First-principles data

Crystal, Symmetry, measured, Method, Mean atomic volume [A^3/atom]
Ag2SnTe3, Cc, -, r2SCAN meta-GGA, 34
In2Ge2O7, Fd-3m, In2Ge2O7 (C2/m): volume 12.54 Å³/atom (diffraction), HSE06 hybrid DFT, 10
monoclinic CaGe4O9, C2, -, HSE06 hybrid DFT, 12
α-cesium molybdate, -, volume 23.15 Å³/atom (diffraction), r2SCAN+rVV10, 22
monoclinic As2TeSe2, P2_1/m, -, optB86b-vdW, 25
orthorhombic Ni5Pt2, Cmmm, -, r2SCAN meta-GGA, 12
triclinic Hg15Cd16WO16Se16, P1, -, r2SCAN meta-GGA, 22
B2 FeCo, -, volume 11.66 Å³/atom (diffraction), OFR2, 11